DFT results

rock-salt CdSe by WC → cell volume per atom 22.2 Å³ per atom; vs measured: CdSe (P63mc): volume = 28.05 Å³/atom (diffraction)
ZrSi$_3$C$_2$Ge$_2$ in P3m1, #156 by LDA → formation enthalpy 0.21 eV atom⁻¹
Ni$_3$Pd$_2$PtCo$_2$ in Pmm2, #25 by PET-OMat-S (machine-learned potential) → formation enthalpy 0.00 eV atom⁻¹
SiGe in P3m1, #156, +1% uniaxial strain along [0001] by GGA-PBEsol → mean strain normal to the load axis -0.167 %
BiAsSe2Te, sheet by GGA-PBE (remark: doubtful) → E$_{vac}$ − E$_{CBM}$ 4.85 eV
WMo3N4 in P63mc, +1% biaxial strain in the (0001) plane by PET-MAD-S 1.6 (machine-learned potential) → cell volume per atom 10.2 Å³ per atom
AlGa$_2$InSe$_4$ in P3m1, #156 by PET-MAD-S 1.6+D3(BJ) (machine-learned potential) → cell volume per atom 25.5 Å³ per atom
BiMn in P6$_3$/mmc, #194, -1.2% biaxial strain in the (0001) plane by GGA-PBEsol → calculated band-gap energy 0.00 eV; vs measured: unstrained BiMn (low-temperature phase, NiAs type, P63/mmc): band gap = 0 eV (metallic, no gap)
ZnSeO$_4$ in Cmcm, #63 by PBE0@PBE → calculated minimum direct band gap 4.778 eV
CdAg$_2$Ni$_2$Ge in P$\bar{6}$m2, #187 by PET-OMat-S (machine-learned potential) → polycrystalline shear modulus in the Voigt-Reuss-Hill approximation 31.16 GPa, Young's modulus E in the Hill approximation 85.55 GPa, elastic stiffness c11 170.3 GPa, elastic stiffness c12 100.5 GPa, elastic stiffness c13 75.57 GPa, elastic stiffness c33 168.7 GPa
SnF2 in P41212, +1.6% uniaxial strain along [100] by GGA-PBE → lowest optical phonon frequency at Γ (imaginary shown as negative) 31.55 cm^-1
PdMgF$_4$ in Cmmm, #65 by PW91 → cell volume per atom 13.0 Å³ per atom
GaAl$_3$Sb$_2$As$_2$ in Fmm2, #42, +1.6% biaxial strain in the (001) plane by LAK → electron effective mass 0.17 m0
Pb4SSeTe2 in P2/m by HSEsol → calculated band-gap energy 0.95 eV
Ti$_4$LaBa$_2$NaO$_{12}$ in P4/mmm, #123 by GGA-PBE → lowest optical phonon frequency at Γ (imaginary shown as negative) -180.5 cm^-1
Ga$_2$InScO$_6$ in R3, #146 by mBJ → electron effective mass 0.40 m0
PdK$_2$Cl$_4$ in P4/mmm, #123, +3.6% biaxial strain in the (100) plane by HSE → calculated band-gap energy 2.81 eV; vs measured: unstrained PdK2Cl4 (P4/mmm): optical gap = 1.83 eV (single crystal, 8 K, optical absorption)
Tl2Ge2Cl3Br3 in P-4m2 by PET-OMAD-S (machine-learned potential) → formation enthalpy -0.81 eV atom⁻¹
CdPbSSe in R3m, #160, at 4 GPa by vdW-DF-C09 → hole effective mass (harmonic mean over directions) 0.404 m0
GaInO$_3$ in R32, #155, +2.4% biaxial strain in the (0001) plane by RPBE → strain energy per atom 13.71 meV/atom, average in-plane stress (tensile positive) 7.383 GPa
Ga$_2$InAs$_2$P in P3m1, #156 by PET-OMat-S (machine-learned potential) → cell volume per atom 24.7 Å³ per atom
NbC in P6$_3$/mmc, #194 by PET-OMAD-S (machine-learned potential) → lowest optical phonon frequency at Γ (imaginary shown as negative) 144.2 cm^-1
cubic Mg$_2$Ge by GGA-PBE → elastic stiffness c11 105.7 GPa, elastic stiffness c12 19.75 GPa, elastic stiffness c44 -23.82 GPa; vs measured: C11 = 118 GPa (single crystal, 298 K, adiabatic), C12 = 23 GPa (sound velocities), C44 = 46.5 GPa
Al$_3$Ni in R$\bar{3}$m, #166, +0.75% biaxial strain in the (0001) plane by rev-vdW-DF2 (remark: doubtful) → mean Fermi velocity ⟨v$_F$⟩ 6.549 10⁵ m/s
CaCdS2O8 in Amm2, -1.2% uniaxial strain along [100] by LDA → electron effective mass 0.52 m0
ilmenite-type SnZnO$_3$, +1.5% biaxial strain in the (0001) plane by GGA-PBEsol → lowest optical phonon frequency at Γ (imaginary shown as negative) 107.4 cm^-1
WLiO$_3$ in Pm$\bar{3}$m, #221 by r²SCAN → formation enthalpy -2.19 eV atom⁻¹
Cd$_2$MgTe$_3$ in P3m1, #156, +2% biaxial strain in the (0001) plane by mBJ → calculated band-gap energy 1.98 eV
CsV2P2 in I4/mmm by GGA-PBE → cell volume per atom 23.4 Å³ per atom
TaNb5N6 in Pmm2, -2% uniaxial strain along [100] by GGA-PBE → a 2.894 Å, b lattice parameter 8.661 Å, cell parameter along the c axis 5.150 Å, crystal density 9.384 g/cm3, mean NN distance 2.218 Å, minimum distance from Ta to its nearest neighbors 2.215 Å
MoWS$_3$Se in P3m1, #156, +1% biaxial strain in the (0001) plane by PBE0@PBE → calculated band-gap energy 1.85 eV
YRe2SiC in Cmcm, +1.5% uniaxial strain along [001] by AM05 → calculated band-gap energy 0.00 eV